Computed values

[r2SCAN+D4] Cd5ZnO6 (space group P-3m1, No. 164), at 20 GPa: computed energy gap = 0.39 eV [lab value: Cd5ZnO6 (alloy, Fm-3m): optical gap 2.88 eV (film, optical absorption)]
[PET-OMAD-S (machine-learned potential)] La2O2Se (space group P-3m1, No. 164), -0.5% biaxial strain in the (10-10) plane: ΔE vs. the undeformed cell = 0.494 meV/atom, half-trace of the in-plane stress tensor (compression negative) = -0.738 GPa
[DFT-PBE] V2Ni21C6 (space group Fm-3m, No. 225): max. atomic spin moment m_s = 0.000 μB
[DFT-PBE] MgAlSi (space group P4/nmm, No. 129), on the lattice of NaAlSi: density of states within about 0.2 eV of the Fermi energy = 0.380 states/eV per atom
[RPBE] RuCo (space group R-3m, No. 166) (remark: not the ground state): cell volume per atom = 12.7 Å3/atom
[DFT-PBE] ordered Hf0.25Ti0.75Se2 (space group P-43m, No. 215) (remark: doubtful: it includes the strain energy of another functional's geometry): enthalpy of formation = -0.86 eV/atom
[DFT (LDA)] ordered PbS0.2Se0.2Te0.6 (space group I4mm, No. 107): enthalpy of formation = -0.41 eV/atom
[DFT-PBE] SnSe2, two-dimensional structure, +1.5% biaxial strain in its plane: ionization potential (IP) = 6.17 eV
[MACE-MPA-0 (machine-learned potential)] Sn3SiGe4 (space group Cm), -0.5% biaxial strain in the (001) plane: cell volume per atom = 27.2 Å3/atom
[PBE+D3(BJ)] InNbP2I2 (space group P2/m, No. 10), at 3 GPa: computed energy gap = 0.00 eV
[DFT-PBEsol] gahnite (ZnAl2O4), -2.4% biaxial strain in the (001) plane: ΔE vs. the undeformed cell = 10.17 meV/atom, half-trace of the in-plane stress tensor (compression negative) = -7.099 GPa
[PET-OMat-S (machine-learned potential)] ordered TiNbSi1.25Ge0.75 (space group Pm, No. 6): bulk modulus B_0 = 132 GPa